Q: What does DFT-PBEsol give for the (101̄0) surface plane of MgZn2-type Os₂Sc (thickness t = 8.9 Å)?
A: The surface energy is 2.7 J/m².

Task: estimate the HSE06@PBE result for the (112̄0) surface plane of Al₂GaSb₃ in P3m1, #156 (thickness t = 4.4 Å).
Answer: calculated smallest direct gap 1.935 eV

Q: What does DFT-PBE give for the (010) surface of IrPt in Pmmn (7.7 Å film) (remark: doubtful: it includes the strain energy of another functional's geometry)?
A: The surface energy is 2.3 J/m².

Task: estimate the DFT-PBE result for MnS₂ in Pa3̄, #205.
Answer: lattice constant a 5.519 Å

Task: estimate the DFT (LDA) result for a 2D sheet of 1T-TaS₂ in P3̄m1, #164 (1 layer thick).
Answer: density of states within about 0.2 eV of the Fermi level 0.489 states/eV per atom

Q: What does vdW-DF-C09 give for Te substituting for Se (site 4 of 4) in a sheet of GeSb2Se4 (1 in 16) (remark: doubtful)?
A: The ionization potential is 4.7 eV.

Q: What does DFT-PBE give for Si₃Ge₂Sn in P3m1, #156?
A: The calculated smallest direct gap is 0.221 eV.

Task: estimate the DFT-PBEsol result for the (110) surface plane of 3C-SiC (6.2 Å thick hydrogen-passivated film).
Answer: surface energy relative to the bulk and H2 molecules -0.040 J/m²

Task: estimate the DFT-PBEsol result for neutral titanium on the tungsten site (TiW) in TiWO₄ in P4̄2₁m, #113 (24-atom host supercell, chemical potentials taken from the elemental phases).
Answer: defect formation energy -3.7 eV

Q: What does SCAN give for the (112̄0) surface plane of ordered Hg₀.₅Zn₀.₅Se₀.₅Te₀.₅ in P3m1, #156 (thickness t = 6.5 Å) (remark: doubtful: it includes the strain energy of another functional's geometry)?
A: The surface energy is 0.2 J/m².

Task: estimate the DFT-r2SCAN result for the (001) surface plane of B20 FeSi (thickness t = 8.9 Å) (remark: doubtful: it includes the strain energy of another functional's geometry).
Answer: surface energy 2.7 J/m²

Task: estimate the DFT-PBEsol result for the (001) surface plane of scheelite-type ZrGeO₄ (thickness t = 7.9 Å).
Answer: ionization potential 7.6 eV

Task: estimate the DFT-PBEsol result for the (010) surface plane of Ta₂GeTe in Imm2, #44 (thickness t = 7.2 Å).
Answer: density of states within about 0.2 eV of the Fermi level 0.554 states/eV per atom

Q: What does DFT-PBE give for In₂AlN₃ in Cmc2₁, #36?
A: The energy of mixing from InN and AlN in the P63mc structure is 15.66 meV/atom.

Task: estimate the DFT-PBEsol result for the (010) surface plane of CrPbO₄ in Cmmm, #65 (thickness t = 10.1 Å).
Answer: work function 5.8 eV

Q: What does r2SCAN+D3(BJ) give for Li6CdBr8 in Fm-3m (remark: doubtful: it includes the strain energy of another functional's geometry)?
A: The energy of formation is -1.8 eV per atom.

Q: What does DFT-PBEsol give for the (100) surface plane of orthorhombic CoP (thickness t = 5.0 Å)?
A: The density of states within about 0.2 eV of the Fermi level is 0.912 states/eV per atom.

Task: estimate the rev-vdW-DF2 result for NbTa₂Si₆ in C222, #21 (remark: doubtful: it includes the strain energy of another functional's geometry).
Answer: energy of formation -0.5 eV per atom

Q: What does DFT (LDA) give for a sheet of InCr2FeO4Cl4 (remark: not the ground state; doubtful)?
A: The work function is 6.3 eV.

Q: What does DFT-PBE give for the (100) surface of Al2AsSb in P-4m2 (10.6 Å film)?
A: The mean distance to the nearest neighbour is 2.552 Å, the distance between the film's outermost nuclei is 9.231 Å and the shortest distance between two atoms is 2.444 Å.

Q: What does MACE-MPA-0 (machine-learned potential) give for the (100) surface of Y2Si3N4O3 in P-421m (3.8 Å film)?
A: The surface energy is 1.7 J/m².

Task: estimate the DFT-r2SCAN result for α-MgCl2 in R-3m (remark: doubtful: it includes the strain energy of another functional's geometry).
Answer: energy of formation -2.1 eV per atom
Experimentally, it has a formation enthalpy of -642 kJ/mol, or -2.22 eV/atom (standard enthalpy, from Born-Haber cycle data).

Task: estimate the DFT-r2SCAN result for Ge substituting for As (site 5 of 6) in GaB5As6 in Cm (1 in 18).
Answer: lattice constant a 13.08 Å, lattice constant b 3.429 Å, lattice constant c 8.353 Å, mean distance from the doped site to its 4 nearest neighbours 2.088 Å and change in volume per atom -0.259 %

Task: estimate the DFT-PBE result for the (111) surface of Ag in Fm-3m (7.2 Å film).
Answer: work function 4.5 eV
In the lab, it shows a work function of 4.46 eV ((111) face).